First-principles data

LaMnO3 in Pm-3m; DFT (LDA); net magnetic moment μ: 0.69 μ_B/atom
CrGeTe3, isolated sheet, +2.4% biaxial strain in its plane; DFT-PBE; electron affinity χ: 4.61 eV
MnP-type FeAs, +3% biaxial strain in the (001) plane, other dimensions held; PET-OMat-S (machine-learned potential); elastic strain energy: 21.54 meV/atom; average in-plane stress (σ_xx + σ_yy)/2 (tensile > 0): 7.440 GPa
VMoSe2Te2 in P-6m2; DFT (LDA); electronic DOS in a window of about ±0.2 eV centered on the Fermi energy: 0.381 states/eV per atom; spin polarisation near the Fermi level: -18.15 %; largest atomic spin magnetic moment: 0.813 μB
rock-salt PbSe; PW91; volume: 29.8 Å3/atom [experimental value: volume 28.71 Å³/atom (diffraction)]
MnNiF4 in Cmmm; DFT-PBEsol; volume: 11.8 Å3/atom
SrLaGaO4 in I4mm, -0.75% biaxial strain in the (110) plane; PET-OMat-S+D3(BJ) (machine-learned potential); elastic strain energy: 1.270 meV/atom; average in-plane stress (σ_xx + σ_yy)/2 (tensile > 0): -2.074 GPa
V2WC3 in I4/mmm; MACE-MPA-0 (machine-learned potential); second-order elastic constant C44: 108.6 GPa
ordered Hf0.5Zr0.5N in P-6m2, +1% uniaxial strain along [1-100]; DFT-PBE; lattice parameter a: 3.195 Å; c-axis length: 5.463 Å; ρ: 10.30 g/cm3; mean distance to the closest neighbouring atom: 2.279 Å; shortest N–neighbor distance in the first coordination shell: 2.273 Å; distance from nitrogen to the furthest atom in its first coordination sphere: 2.313 Å
Ca2In3As3 in P4mm; DFT (r2SCAN); electronic DOS in a window of about ±0.2 eV centered on the Fermi energy: 0.258 states/eV per atom
Na6Cl5I in Cmmm, +1.5% biaxial strain in the (001) plane, other dimensions held; DFT-PBEsol; elastic strain energy: 1.157 meV/atom; average in-plane stress (σ_xx + σ_yy)/2 (tensile > 0): 0.817 GPa
LaYCu2Sb4 in P4mm, +2.4% uniaxial strain along [100]; DFT (r2SCAN); electronic DOS in a window of about ±0.2 eV centered on the Fermi energy: 0.325 states/eV per atom; elastic strain energy: 4.021 meV/atom; uniaxial tensile stress (negative in compression): 2.019 GPa